Comparing methods with experiment: lattice constant c

ellisite (Tl3AsS3). Experiment gives 6.989 Å (single crystal, single-crystal diffraction), 6.991 Å (diffraction) and 6.99 Å (ellisite, synthetic). Calculations give 7.113 Å with r2SCAN and 7.253 Å with PBE.

SrAl2B2O7 (R32). In the lab it is 23.935 Å (diffraction). Calculations give 24.14 Å with PBEsol and 24.09 Å with r2SCAN.

KCu4S3 (P4/mmm). Measurements give 9.262 Å and 9.28 Å (KCu4S3 type, single crystal, X-ray diffraction). Calculations give 9.314 Å with r2SCAN and 9.192 Å with PBEsol.

GdFe2B2 (I4/mmm). Experiment gives 9.507 Å (CeAl2Ga2 type). Calculations give 9.411 Å with PBEsol.

ThCr2Si2-type LaCo2Si2. Experiment gives 10.08 Å (diffraction). Calculations give 10.29 Å with r2SCAN, 10.08 Å with PBEsol and 10.2 Å with PBE.

IrGe4 (P3121). Measurements give 7.765 Å (290 K, X-ray diffraction) and 7.772 Å (hexagonal). Calculations give 7.802 Å with r2SCAN.

C5H12O4 (I-4). Experiment gives 8.496 Å (15 K, diffraction). Calculations give 8.422 Å with HSE06+D3.

Hf2BSe (P63/mmc). Experiment gives 12.478 Å. Calculations give 12.51 Å with r2SCAN.

NbOCl3 (P-421m). In the lab it is 3.948 Å (X-ray diffraction) and 3.948 Å (diffraction). Calculations give 3.88 Å with r2SCAN+D3(BJ).

Cr2Te3 (P-31c). In the lab it is 12.107 Å (trigonal, 300 K, powder XRD), 12.069 Å (trigonal Cr2S3 type, second of three samples) and 12.073 Å (trigonal, Cr-deficient NiAs-type, diffraction). Calculations give 11.95 Å with PBEsol.

K2CeF6 (P-62m). Measurements give 3.71 Å (hexagonal). Calculations give 3.698 Å with PBEsol.

Zr6FeBi2 (P-62m). Experiment gives 3.696 Å (polycrystal, powder XRD) and 3.717 Å (hexagonal Zr6CoAl2-type, 300 K, powder XRD). Calculations give 3.653 Å with r2SCAN.